Computed values

At the DFT-PBE level, Au2MoO4 (space group I41/amd) shows a cell volume per atom of 21.2 Å3/atom. According to r²SCAN+rVV10, TaAgCs2S4 (space group C2) has a cell volume per atom of 31.5 Å3/atom. As measured, TaAgCs2S4 (Fddd) has a volume of 32.40 Å³/atom (diffraction).